Calculated properties

formula, symmetry, system, experiment, theory, remark, result
ordered Hf0.25Zr0.25Ti0.5Si2, Cm, -, -, LDA, doubtful: it includes the strain energy of another functional's geometry, ΔHf -0.7 eV per atom
TaVC2(110), P4/mmm, d_slab = 6.5 Å, -, r2SCAN, -, work function 3.7 eV
Ti2CSn MAX phase, P63/mmc, -, "a = 3.16, c = 13.67 Å (MAX phase), density = 6.36 g/cm³", PBE, -, cell length a 3.177 Å; c-axis length 13.79 Å; density 6.239 g/cm^3; average nearest-neighbor distance 2.351 Å; shortest interatomic distance 2.144 Å
Ta6AuAg, Pm-3, "Ag-site Cu (CuAg), 1 in every 4 substituted", -, PBE, doubtful, electronic DOS in a window of about ±0.4 eV centered on the Fermi energy 1.056 states/eV per atom
MnP-type PdSi, Pnma, "(010) surface, 6.9 Å film", -, revPBE, doubtful: it includes the strain energy of another functional's geometry, γ_surf 1.3 J m-2
Ba2TiNbS6, P-3m1, -, -, PBEsol, -, atomic volume 22 Å3/atom
ordered In0.75Al0.125Ga0.125N, Cm, -, -, PBEsol, -, Al–neighbour distance averaged over the 6 closest atoms 2.157 Å; Ga–neighbour distance averaged over the 6 closest atoms 2.193 Å
PtZnAl4, -, "(100) film, thickness ≈ 9 Å", -, RPBE, -, work function 4.0 eV
karrooite (MgTi2O5), Cmcm, "(001) slab, d_slab = 10.0 Å", -, rigid-ion Morse (force field), -, γ_surf 1.4 J m-2
inverse perovskite Ba3PbO, -, -, volume = 32.54 Å³/atom (diffraction), PBE+D3(BJ), -, atomic volume 34 Å3/atom
NaMgF3, Pnma, "(100) surface, 8.2 Å film", -, r2SCAN, -, IP 8.5 eV
LaB6(111), Pm-3m, d_slab = 4.8 Å, -, PBEsol, -, calculated energy gap 0.2 eV
Ni20B6Sn3, Fm-3m, "neutral B vacancy, 29-atom cell", -, r2SCAN, "doubtful: the moment doesn't fit the electron count, so bands are partly filled on this k-mesh", net spin magnetisation per cell 0.753 μ_B; largest on-site spin moment 0.065 μ_B
Hf5CPN3, Cm, -, -, r2SCAN, -, electronic DOS in a window of about ±0.4 eV centered on the Fermi energy 0.288 states/eV per atom; energy relative to the composition-weighted average of Hf5CN4 and Hf5CP4 in their I4/m forms 179.0 meV/atom
ordered Sn0.25Si0.75O2, Cmmm, "neutral Si vacancy (VSi) (site 2 of 2), relative to the pure elements, supercell of 24 atoms", -, PBEsol+D3(BJ), doubtful, formation enthalpy 13.5 eV
PbSnO2, Imma, -, -, PET-MAD-S 1.6 (machine-learned potential), -, atomic volume 20 Å3/atom
CdBiS2Br(100), C2/m, d_slab = 19.9 Å, -, r2SCAN, -, γ_surf 0.4 J m-2
Si8CGe7, Amm2, -, -, MACE-MPA-0 (machine-learned potential), -, ΔHf 0.1 eV per atom
InGaMgO4, R3m, "(11-20) surface, 5.0 Å film", -, PBEsol, -, average nearest-neighbor distance 1.944 Å; film thickness t from the outermost nuclear positions 3.520 Å; shortest interatomic distance 1.862 Å
HfPtGe2, Pmn21, -, -, PET-MAD-S 1.6 (machine-learned potential), -, ΔHf -0.5 eV per atom
ordered CdS0.5Se0.5(11-20), P3m1, d_slab = 8.4 Å, -, PBEsol, -, IP 6.0 eV
Cd5ZnSe3Te3, Cm, -, -, r2SCAN, -, Cd–neighbour distance averaged over the 4 closest atoms 2.739 Å
zinc-blende MgTe(110), -, d_slab = 11.5 Å, -, r2SCAN, -, IP 6.1 eV
Cd2SeTe, R3m, "As substituting for Te, 1 in 7", -, optB88-vdW, -, calculated gap between the highest occupied and lowest unoccupied levels 0.000 eV
FeCo(010), Cmmm, d_slab = 4.0 Å, -, PBE, doubtful, electronic DOS in a window of about ±0.2 eV centered on the Fermi energy 0.843 states/eV per atom
beta-Ge3N4(0001), -, d_slab = 7.7 Å, -, PBE+D3(BJ), -, EA 5.2 eV
β-Si3N4, -, "neutral N vacancy (VN) (site 2 of 2), periodic cell with 28 atoms", -, r2SCAN, doubtful, net spin magnetisation per cell 0.499 μ_B; largest on-site spin moment 0.079 μ_B
double perovskite Cs2AgInBr6, Fm-3m, -, -, PBEsol, -, atomic volume 33 Å3/atom
wurtzite ZnSe(10-10), -, d_slab = 13.8 Å, "bulk ZnSe (wurtzite, P63mc): band gap = 2.8 eV", HSE06@PBE, -, calculated smallest direct gap 2.659 eV
SiO2, C2, "neutral interstitial Cu (Cu_i), 36-atom simulation cell, O-rich chemical potentials", -, r2SCAN, -, formation enthalpy 3.7 eV
rock-salt SrS, Fm-3m, "(110) surface, 8.5 Å film", -, PBEsol, -, IP 4.2 eV
Al2BN3, -, sheet, -, PBE, -, IP 5.3 eV